{"formula": "Ba2STe", "sg": "No. 123", "xc": "SG4", "volume per atom [Å3/atom]": 37}
{"formula": "AuCrS2", "sg": "R-3m", "case": "+1% biaxial strain in the (10-10) plane", "xc": "DFT-r2SCAN", "volume per atom [Å3/atom]": 19, "experiment": "unstrained AuCrS2 (R3m): volume 18.78 Å³/atom (diffraction)"}
{"formula": "calcium titanate-type MgAl2O4", "xc": "rigid-ion Morse (force field)", "volume per atom [Å3/atom]": 9, "experiment": "MgAl2O4 (Fd-3m): volume 9.45 Å³/atom (diffraction)"}
{"formula": "ScHfN", "sg": "No. 187", "xc": "r2SCAN+SOC", "volume per atom [Å3/atom]": 15}